DFT results

According to MVS, Co3P2O8 (Cmce, #64) has a DOS within ~0.4 eV of E_F of 0.379 states/eV per atom, a degree of spin polarisation around E_F of -100 % and a maximum spin magnetic moment on a single atom of 2.763 Bohr magnetons. Experiment gives Co3P2O8 (P21/c) an ordered moment of 3.77 μB (single crystal, for Co, 4.2 K, single-crystal neutron diffraction).
According to DFT-PBEsol, BaFePdP2 (F222, #22) has a DOS within ~0.4 eV of E_F of 0.614 states/eV per atom, a G_VRH of 40.88 GPa, an E_VRH of 104.2 GPa, a highest zone-center phonon frequency of the computed cell of 372.5 cm⁻¹, a maximum spin magnetic moment on a single atom of 1.758 Bohr magnetons and a Poisson's ratio (Hill) of 0.275.